Simulation summary

1. Pt3SSe5 (space group R3), Bi substituting for Se (site 2 of 3), 5% Bi: r2SCAN+D3(BJ) lattice parameter a 6.451 Å, unit cell dimension c 15.47 Å, ⟨d⟩ from the doped site to its 3 NNs 2.718 Å, atomic volume change ΔΩ/Ω0 -0.022 %
2. Li3Cl2Br (space group I4/mmm): DFT (PBEsol) lattice parameter a 3.685 Å, unit cell dimension c 15.56 Å, crystallographic density Dx 2.697 g/cm^3, average nearest-neighbour interatomic distance 2.518 Å, mean bond length at the Br site for 6-fold coordination 2.633 Å
3. TiCrCN (space group R3m, rhombohedral): DFT (PBEsol) (remark: not the ground state) lattice parameter a 2.957 Å, unit cell dimension c 14.17 Å, crystallographic density Dx 5.842 g/cm^3, average nearest-neighbour interatomic distance 2.046 Å, smallest interatomic separation 2.009 Å
4. WSiC2 (space group P3m1, trigonal), substitutional In impurity at the W site (site 2 of 2), 25% In: r2SCAN meta-GGA lattice parameter a 3.157 Å, unit cell dimension c 11.06 Å, ⟨d⟩ from the doped site to its 4 NNs 2.191 Å, atomic volume change ΔΩ/Ω0 3.703 %
5. Zn5Se4Te (space group Cm, monoclinic), substitutional Ga impurity at the Zn site (site 3 of 5), 1 in 15: DFT-LDA lattice parameter a 7.001 Å, b 4.027 Å, unit cell dimension c 16.54 Å, ⟨d⟩ from the doped site to its 4 NNs 2.518 Å, atomic volume change ΔΩ/Ω0 1.632 %
6. C40 tantalum digermanide, substitutional Zn impurity at the Ge site, 16.7% Zn: DFT (PBEsol) lattice parameter a 4.914 Å, unit cell dimension c 6.782 Å, ⟨d⟩ from the doped site to its 10 NNs 2.769 Å, atomic volume change ΔΩ/Ω0 -0.490 %
7. 2H-tungsten(IV) selenide, substitutional P impurity at the Se site, 1 in 16: PBE+D3(BJ) lattice parameter a 3.281 Å, unit cell dimension c 12.58 Å, ⟨d⟩ from the doped site to its 3 NNs 2.412 Å, atomic volume change ΔΩ/Ω0 -1.297 %
8. Pd5InAs (space group P4/mmm, tetragonal): DFT (PBEsol) lattice parameter a 3.988 Å, unit cell dimension c 6.967 Å [expt.: a = 3.987, c = 6.985 Å (powder XRD)]
9. θ-tantalum(III) nitride (space group P-6m2, hexagonal): DFT (PBE) lattice parameter a 2.952 Å, unit cell dimension c 2.900 Å [expt.: a = 2.94, c = 2.89 Å (single crystal, single-crystal XRD)]
10. WTi3C4 (space group R-3m, rhombohedral), substitutional vanadium impurity at the Ti site (site 1 of 2), 16.7% V: DFT (PBEsol) lattice parameter a 3.026 Å, unit cell dimension c 29.76 Å, ⟨d⟩ from the doped site to its 6 NNs 2.099 Å, atomic volume change ΔΩ/Ω0 -1.423 %
11. ZrMoP (space group P-62m, hexagonal): DFT (PBEsol) lattice parameter a 6.889 Å, unit cell dimension c 3.417 Å, crystallographic density Dx 7.737 g/cm^3, average nearest-neighbour interatomic distance 2.566 Å, smallest interatomic separation 2.434 Å
12. LaYAl2O6 (space group R32, rhombohedral), substitutional Pb impurity at the Al site, 1 in 8: DFT (PBEsol) lattice parameter a 5.398 Å, unit cell dimension c 13.17 Å, ⟨d⟩ from the doped site to its 6 NNs 2.222 Å, atomic volume change ΔΩ/Ω0 5.950 %